When Mg0.5Zn0.5O (alloy, P63mc) is measured, the band gap is 4.5 eV (film). HSE06 hybrid DFT predicts that a neutral O vacancy (next to 5 Mg and 1 Zn) in ordered Mg0.5Zn0.5O (P2/m, No. 10) (32-atom supercell) has a computed widest band gap in the vicinity of the Fermi level of 2.386 eV and a computed highest occupied to lowest unoccupied eigenvalue gap of 2.386 eV. GGA-PBEsol gives ordered CuCNSe0.5S0.5 (Pm, No. 6) a volume per atom of 17.8 A^3/atom. HSE06 hybrid DFT gives the ordered Ga0.4Al0.6As(010) surface (Cm, No. 8) (4.0 Å slab) an IP of 5.96 eV. AM05 gives TaAgCu2SSe3 (Cm, No. 8) (remark: doubtful: it includes the strain energy of another functional's geometry) a formation energy from the elements of -0.48 eV atom⁻¹. HSE06 hybrid DFT gives Ca2SiSe4 (Cmmm) a computed band-gap energy of 0.85 eV. HSE06 hybrid DFT predicts that the (001) surface of BaAg2HfSe4 (I222) (12.8 Å film) has an IP of 5.54 eV. WC predicts that the Nb2TaSi6(001) surface (C222, No. 21) (6.6 Å slab) (remark: doubtful: it includes the strain energy of another functional's geometry) has an E_surf of 2.51 J m⁻². SevenNet-0 (machine-learned potential) gives Ga5AlIrCa (P4mm, No. 99) a formation energy from the elements of -0.38 eV atom⁻¹.